DFT results

r2SCAN predicts that a sheet of SnS2 (+1.5% biaxial strain in its plane) has a hole mass (harmonic mean over directions) of 0.502 m_e, an energy relative to the unstrained cell of 5.035 meV/atom and a mean in-plane stress, positive in tension of 1.388 N/m.

PBE predicts that LaSc2S4Br [P4/mmm] (+3% shear strain between [001] and [100]) has a hole mass (harmonic mean over directions) of 0.566 m_e, an energy relative to the unstrained cell of 0.556 meV/atom and a shear stress of 0.195 GPa.

PBE gives YSc3In2N6 [No. 25] (remark: doubtful) a hole mass (harmonic mean over directions) of 0.504 m_e.

PBEsol predicts that Sr2HfTiO6 [No. 87] has a hole mass (harmonic mean over directions) of 1.913 m_e.

PBE gives K2AgAlCl6 [Fm-3m] (+0.8% biaxial strain in the (001) plane) (remark: doubtful) a hole mass (harmonic mean over directions) of 1.019 m_e.

LAK predicts that Y2CaS4 [Fd-3m] (remark: doubtful) has a hole mass (harmonic mean over directions) of 1.000 m_e.

LDA predicts that ZrSiO4 [No. 113] (under 2.5 GPa) has a hole mass (harmonic mean over directions) of 2.171 m_e.

r2SCAN gives orthorhombic ZnSiN2 a hole mass (harmonic mean over directions) of 1.176 m_e.

r2SCAN predicts that half-Heusler HfNiSn [No. 216] has a hole mass (harmonic mean over directions) of 0.506 m_e.

PBE predicts that CdAl2O4 [No. 62] has a hole mass (harmonic mean over directions) of 2.962 m_e.

optB88-vdW gives Ge3Si3N8 [No. 174] (+1.5% equibiaxial strain in (0001), other strain components zero) (remark: doubtful) a hole mass (harmonic mean over directions) of 3.436 m_e.

LDA gives KMgSb [No. 129] (remark: doubtful) a hole mass (harmonic mean over directions) of 0.500 m_e.

r2SCAN predicts that Be2Zn3S4Se [No. 160] has a hole mass (harmonic mean over directions) of 0.511 m_e.

GFN1-xTB (tight binding) gives 3R-WS2 [R3m] (-1.5% biaxial strain in the (0001) plane) a hole mass (harmonic mean over directions) of 0.664 m_e, an energy relative to the unstrained cell of 5.915 meV/atom and a mean in-plane stress, positive in tension of -3.833 GPa. In experiments on WS2 (single layer, P63/mmc), the hole mass is 0.39 m_e (monolayer, film, 300 K, parabolic fit of ARPES bands).

PBE+SOC gives a 2D sheet of GeS (remark: doubtful: it relaxed to a cell whose proportions differ from the given one's by over 8%) a hole mass (harmonic mean over directions) of 0.371 m_e.

PBE gives Tl4ClBr3 [No. 65] (remark: doubtful) a hole mass (harmonic mean over directions) of 0.425 m_e.

PBE predicts that WMoO6 [No. 4] has a hole mass (harmonic mean over directions) of 1.683 m_e.

r2SCAN predicts that CdP2 [P21/c] has a hole mass (harmonic mean over directions) of 0.368 m_e.

r²SCAN+D3(BJ) predicts that WSe3 [P4/ncc] (-1.5% biaxial strain in the (001) plane, other dimensions held) has a hole mass (harmonic mean over directions) of 1.520 m_e, an energy relative to the unstrained cell of 7.006 meV/atom and a mean in-plane stress, positive in tension of -2.609 GPa.

GLLB-SC predicts that GeSiO4 [No. 65] (under uniaxial strain of -0.8% in the [100] direction) has a hole mass (harmonic mean over directions) of 1.516 m_e.

LDA gives In6P5As [C222] a hole mass (harmonic mean over directions) of 0.073 m_e.

r2SCAN gives Ba2TiSnO6 [P4/mmm] (remark: doubtful) a hole mass (harmonic mean over directions) of 1.162 m_e.

PBEsol gives Mg4ZrSiO8 [No. 12] (remark: doubtful) a hole mass (harmonic mean over directions) of 3.284 m_e.

PBE gives hafnon (HfSiO4) (under uniaxial strain of +2.4% in the [100] direction) a hole mass (harmonic mean over directions) of 2.368 m_e, an energy relative to the unstrained cell of 6.445 meV/atom and a uniaxial stress, positive in tension of 7.529 GPa.

PBEsol predicts that ZnN2O6 [No. 205] ((110) biaxial strain, ε = -4.5%) has a hole mass (harmonic mean over directions) of 2.946 m_e, an energy relative to the unstrained cell of 11.50 meV/atom and a mean in-plane stress, positive in tension of -3.082 GPa.

PBEsol predicts that Ba7CaSn8O24 [No. 221] has a hole mass (harmonic mean over directions) of 0.973 m_e.

r²SCAN+D3(BJ) predicts that NaZnHBr2 [No. 47] has a hole mass (harmonic mean over directions) of 0.828 m_e.

GLLB-SC gives Zn8S2Se3Te3 [No. 6] ((001) biaxial strain, ε = -1.5%) a hole mass (harmonic mean over directions) of 0.295 m_e.

LDA gives YSc2In2N5 [No. 160] a hole mass (harmonic mean over directions) of 0.406 m_e.

r2SCAN predicts that LaCuOS [P4/nmm] has a hole mass (harmonic mean over directions) of 0.899 m_e.

r2SCAN gives ScGaAl2N4 [P3m1] a hole mass (harmonic mean over directions) of 0.693 m_e.

RPBE+D3 gives Al4P3As [No. 38] a hole mass (harmonic mean over directions) of 0.340 m_e.